Sr2BeN2 (I4/mmm) / HSE06 / E_f -0.8 eV/atom
Rh34AsS30 (P4/mmm), no spin / r²SCAN / E_f -0.5 eV/atom
NaBa3Mg8(PO4)8 (P-1) / r2SCAN0 / E_f -2.9 eV/atom
Ga8TaNb7O32 (Cm) / r2SCANh / E_f -2.6 eV/atom
Sr16Ge7O28(CO4) (P1) / r2SCANh / E_f -2.7 eV/atom
BaZrO3 (barium zirconate) (I4/mcm) / HSE06 / E_f -3.4 eV/atom [lab value: BaZrO3 (cubic perovskite, Pm-3m): formation enthalpy = -1779 kJ/mol (powder, 298.15 K, bomb calorimetry)]
Hf32BC16N15 (R-3m), no spin / r²SCAN / E_f -1.5 eV/atom
fcc lanthanum (Fm-3m), spin-unpolarized / r²SCAN / E_f 0.0 eV/atom
La2Sn3O9 (P6_3/mmc) / HSE06 / E_f -2.2 eV/atom
Sn7TaW8O32 (P1) / r²SCAN / E_f -2.0 eV/atom
CaLaN4 (C2) / r2SCAN+rVV10 / E_f -0.9 eV/atom
Nd3NS3 (Pnma) / HSE06 / E_f -2.1 eV/atom